* Li<sub>2</sub>MgGa [F-43m]: DFT-PBE cell volume per atom 17.4 Å³/atom
* TlTaO<sub>3</sub> [P4/nmm]: DFT (r2SCAN) cell volume per atom 13.5 Å³/atom
* BaGaSnH [P3m1]: DFT (r2SCAN) cell volume per atom 24.3 Å³/atom
* SnOBr<sub>2</sub> [Immm]: r²SCAN+rVV10 cell volume per atom 23.9 Å³/atom
* Hf2OsSi2 [P4/mbm]: DFT (r2SCAN) cell volume per atom 16.2 Å³/atom
* BaCo2Al9 [P6/mmm]: DFT (r2SCAN) cell volume per atom 17.7 Å³/atom
* CdAl2Te4 [P-3m1]: rev-vdW-DF2 cell volume per atom 32.0 Å³/atom
* Y<sub>6</sub>C<sub>3</sub>I<sub>7</sub> [Cm]: r²SCAN+rVV10 cell volume per atom 28.2 Å³/atom
* beta-indium monoselenide [P6<sub>3</sub>/mmc]: r²SCAN+rVV10 cell volume per atom 29.6 Å³/atom
* Na3PO4 [Pnma]: DFT (r2SCAN) cell volume per atom 13.7 Å³/atom
* Y4CI5 [C2/m]: r²SCAN+rVV10 cell volume per atom 30.4 Å³/atom
* Ti3HgN [Pm-3m]: DFT (r2SCAN) cell volume per atom 14.4 Å³/atom
* silver sulfide [Cmcm]: hybrid DFT (HSE06) cell volume per atom 22.4 Å³/atom [experiment: Ag2S (P21/c): volume = 18.95 Å³/atom (diffraction)]
* CuHS [P2/c]: r²SCAN+D4 cell volume per atom 14.2 Å³/atom
* BaCu<sub>2</sub>Ga [P6<sub>3</sub>/mmc]: r²SCAN+rVV10 cell volume per atom 22.1 Å³/atom
* KPd<sub>3</sub>B [P6/mmm]: DFT (r2SCAN) cell volume per atom 15.8 Å³/atom
* LiCaHg [Imm2]: DFT-PBEsol cell volume per atom 23.8 Å³/atom
* BiAsO<sub>3</sub> [P2<sub>1</sub>/m]: DFT (r2SCAN) cell volume per atom 14.5 Å³/atom
* K<sub>3</sub>SnS<sub>3</sub> [R-3]: r²SCAN+rVV10 cell volume per atom 29.6 Å³/atom
* Ca<sub>2</sub>Zr<sub>2</sub>S<sub>5</sub> [P-3m1]: DFT-PBE cell volume per atom 22.8 Å³/atom
* defect chalcopyrite CdAl2S4 [I-4]: r²SCAN+D4 cell volume per atom 22.4 Å³/atom [experiment: volume = 22.82 Å³/atom (diffraction)]
* Cs2CeBr6 [Fm-3m]: r²SCAN+rVV10 cell volume per atom 36.8 Å³/atom
* Li<sub>2</sub>RhAs [F-43m]: DFT (r2SCAN) cell volume per atom 13.0 Å³/atom
* LiHg<sub>2</sub>ScO<sub>4</sub> [C2/m]: DFT (r2SCAN) cell volume per atom 13.4 Å³/atom